Calculated properties

With vdW-DF3-opt1, we obtain for PbCdAgNaO₄ (I4̄) an average volume per atom of 16.7 Å3/atom.
Experiment gives unstrained IrTaSi (Pnma) a volume of 14.64 Å³/atom (diffraction). Calculations on IrTaSi (F4̄3m) (-1.5% biaxial strain in the (001) plane) with TPSS yield an average volume per atom of 17.1 Å3/atom.
With DFT-PBEsol, we obtain for LuCaS₂ (P6₃/mmc) an average volume per atom of 20.4 Å3/atom.
With DFT-HSE06, we obtain for ordered BeHg₀.₅Zn₀.₅Te₂ (P3m1) an average volume per atom of 27.0 Å3/atom.
When PtSi (Pnma) is measured, the volume is 14.79 Å³/atom (diffraction). Calculations on orthorhombic PtSi (Pnma) with DFT-r2SCAN yield an average volume per atom of 15.1 Å3/atom.
Calculations on Sn₂ZrS₃Se₃ (P3m1) (+1.5% uniaxial strain along [11-20]) with HSE06+D3(BJ) yield an average volume per atom of 23.1 Å3/atom.
With DFT-PBEsol, we obtain for PdIn (R-3m) an average volume per atom of 17.1 Å3/atom.
Calculations on Hf₃TaC₄ (Pm3̄m) with r2SCAN+SOC yield an average volume per atom of 12.1 Å3/atom.